Simulation summary

cubic Ga4SbAs3 in P-43m by r2SCAN+rVV10 => formation energy -0.4 eV/atom
tetragonal W3Ni12Ge in P4/mmm by r²SCAN => formation energy -0.1 eV/atom
monoclinic ScAlO3 (scandium aluminate) in C2/m by r²SCAN => formation energy -3.6 eV/atom
trigonal Be4AlC2N in P3m1 by r2SCAN+rVV10 => formation energy -0.6 eV/atom
orthorhombic KGdF4 by r²SCAN => formation energy -4.0 eV/atom
orthorhombic Zn2InGa2As3Te2 in Imm2 by r2SCAN+rVV10 => formation energy -0.4 eV/atom
orthorhombic CdZn2Sn3N6 in C222 by r2SCAN+rVV10 => formation energy 0.0 eV/atom
Ti6Si8TeS in Imm2 by r²SCAN => formation energy -0.7 eV/atom
ε-gallium selenide by rev-vdW-DF2 => formation energy -0.6 eV/atom; vs expt.: formation enthalpy -159 kJ/mol, or -0.824 eV/atom (298 K)
SrBi2O4 in C2/m by r2SCAN+rVV10 => formation energy -1.9 eV/atom
orthorhombic CaBiO2Cl in Cmcm by r2SCAN+rVV10 => formation energy -2.3 eV/atom
cubic TiNiZn2 in Fm-3m by r²SCAN => formation energy -0.2 eV/atom